Simulation summary

Task: estimate the r2SCAN result for In2GaAlSe4 (space group C2) ((001) plane strained biaxially by +4.5%).
Answer: computed direct gap E_g,dir 1.932 eV

Q: What does SevenNet-0 (machine-learned potential) give for TiHf2O6 (space group P-31m)?
A: The formation energy is -3.25 eV atom⁻¹.

Task: estimate the r2SCAN result for Zr2TiCu (space group P4/mmm) ((100) plane strained biaxially by +2%).
Answer: min. optical phonon freq. at Γ (imag. as negative) 108.9 1/cm

Q: What does LDA give for CdZn2S3 (space group P3m1) ((11-20) plane strained biaxially by +1.6%)?
A: The computed direct gap E_g,dir is 1.112 eV.

Q: What does rVV10 give for Sc2CF2 (space group R-3m) (+1.5% biaxial strain in the (0001) plane) (remark: without LO-TO splitting)?
A: The highest-frequency Γ mode without LO–TO splitting is 632 1/cm.

Task: estimate the mBEEF result for CdCu (space group P-6m2).
Answer: formation energy 0.14 eV atom⁻¹

Task: estimate the r2SCAN result for CsRbTeF6 (space group P3).
Answer: cell parameter a 6.657 Å, unit-cell parameter c 4.404 Å, D_calc 4.519 g/cm^3, nearest-neighbor distance averaged over all atoms 2.246 Å, shortest center-to-vertex distance in the Te coordination polyhedron 1.974 Å and maximum first-shell bond length around tellurium 2.158 Å

Task: estimate the PBEsol result for AlInSbBi (space group Pmm2).
Answer: min. optical phonon freq. at Γ (imag. as negative) 35.33 1/cm

Task: estimate the LDA result for rock salt lead sulphide (under biaxial strain of +2% in the (111) plane, other dimensions fixed) (remark: without LO-TO splitting).
Answer: highest-frequency Γ mode without LO–TO splitting 59 1/cm
In experiments on unstrained PbS (Fm-3m), the highest zone-centre phonon is 65 cm⁻¹ (at 300 K).

Task: estimate the r2SCAN result for LaPdGeC (space group P4/nmm).
Answer: resistivity ρ at 300 K 46.6 micro-ohm cm

Q: What does LDA give for AgGa3As2Se2 (space group P-4m2)?
A: The C44 is 33.37 GPa, the VRH Poisson's ratio is 0.325, the longitudinal wave velocity of the polycrystalline aggregate is 4.398 km s⁻¹, the polycrystalline shear wave velocity is 2.238 km s⁻¹ and the elastic-constant Debye temperature T_D is 262.4 K.

Task: estimate the HSEsol+SOC result for TiSnSe4 (space group C2/m) ((100) plane strained biaxially by +1.2%).
Answer: mean density of states in a window of roughly ±0.2 eV centred on E_F 0.220 states/eV per atom